Calculated properties

monoclinic SbTe$_{2}$ (space group P2$_{1}$/c) | r²SCAN+rVV10 | V/N: 34.0 Å³/atom
monoclinic BaBOF$_{3}$ (space group P2$_{1}$/c) | rev-vdW-DF2 | V/N: 13.0 Å³/atom; vs experiment: volume 12.93 Å³/atom (296 K, diffraction)
tetragonal AgIr$_{2}$HfMg$_{2}$ (space group P4/mmm) | r²SCAN | V/N: 16.7 Å³/atom
trigonal Ta$_{6}$B$_{5}$S$_{6}$ (space group P31m) | r²SCAN | V/N: 15.3 Å³/atom
monoclinic Cr$_{3}$Fe$_{2}$Bi$_{3}$Pb$_{4}$O$_{16}$ (space group C2) | r²SCAN+U | V/N: 14.9 Å³/atom
tetragonal YOF (space group P-4) | r²SCAN | V/N: 13.5 Å³/atom; vs experiment: YOF (R-3m): volume 13.10 Å³/atom (diffraction)
rhombohedral Mo$_{3}$Ti$_{3}$Si$_{2}$ (space group R32) | r²SCAN | V/N: 14.8 Å³/atom
tetragonal CdPbTe$_{2}$ (space group P-42$_{1}$m) | r²SCAN+rVV10 | V/N: 33.5 Å³/atom
Mg2GeS3 (space group P-3m1) | r²SCAN | V/N: 18.6 Å³/atom
TlPbZrNbO6 (space group R3m) | HSE | V/N: 14.1 Å³/atom
orthorhombic TiLi$_{2}$S$_{3}$ (space group Fddd) | r²SCAN | V/N: 16.4 Å³/atom
LiVS2 (space group P31m) | r²SCAN+rVV10 | V/N: 15.5 Å³/atom; vs experiment: LiVS2 (P-3m1): volume 15.19 Å³/atom (diffraction)
trigonal Te$_{3}$Se (space group P3$_{1}$21) | r²SCAN+rVV10 | V/N: 32.2 Å³/atom
orthorhombic V$_{2}$O$_{5}$ (space group Pnma) | r²SCAN+rVV10 | V/N: 12.4 Å³/atom; vs experiment: V2O5 (Pmmn): volume 12.91 Å³/atom (diffraction)
double perovskite In$_{2}$MnNiO$_{6}$ | r²SCAN+U | V/N: 10.4 Å³/atom
cubic CrV (space group Fd-3m) | r²SCAN | V/N: 12.4 Å³/atom
triclinic Ni$_{3}$BaK$_{2}$O$_{6}$ (space group P-1) | r²SCAN+U | V/N: 15.4 Å³/atom
tetragonal ZnW$_{3}$V$_{2}$Ti$_{2}$ (space group P4/mmm) | DFT-LDA | V/N: 14.4 Å³/atom
orthorhombic AlSi$_{3}$C$_{3}$N (space group Pmm2) | HSE | V/N: 10.3 Å³/atom
rhombohedral Mg$_{4}$LuKS$_{6}$ (space group R-3m) | HSE | V/N: 23.6 Å³/atom
triclinic Al$_{2}$BaO$_{4}$ (space group P1) | r²SCAN | V/N: 14.7 Å³/atom; vs experiment: Al2BaO4 (P6322): volume 14.82 Å³/atom (diffraction)
AcGe3 (space group R-3m) | r²SCAN | V/N: 23.7 Å³/atom
Cu2TiTe3 (space group Pmmn) | r²SCANh | V/N: 27.4 Å³/atom; vs experiment: Cu2TiTe3 (C2/m): volume 23.34 Å³/atom (diffraction)
tetragonal Zr$_{2}$PbO$_{2}$ (space group I4/mmm) | r²SCAN | V/N: 16.3 Å³/atom
orthorhombic Cu$_{2}$La$_{2}$O$_{5}$ (space group Pbam) | r²SCAN+U | V/N: 12.6 Å³/atom
tetragonal GaZn$_{3}$Ba (space group I4mm) | r²SCAN | V/N: 21.9 Å³/atom
orthorhombic PtMn$_{2}$O$_{6}$ (space group P2$_{1}$2$_{1}$2) | r²SCAN+U | V/N: 9.8 Å³/atom
trigonal Ta$_{3}$Ti$_{2}$Ca$_{4}$N$_{9}$ (space group P-3m1) | r²SCAN | V/N: 11.6 Å³/atom
MnOs3B8 (space group P63/mmc) | GGA-PBEsol | V/N: 8.6 Å³/atom
cubic Al$_{8}$Fe$_{17}$Ta$_{7}$ (space group Fm-3m) | r²SCAN | V/N: 12.4 Å³/atom
MgInN2 (space group I-42d) | r²SCAN+rVV10 | V/N: 14.4 Å³/atom
monoclinic Nb₂TaTeIBr₃Cl₃ (space group Cm, monoclinic) | r²SCAN+rVV10 | V/N: 27.0 Å³/atom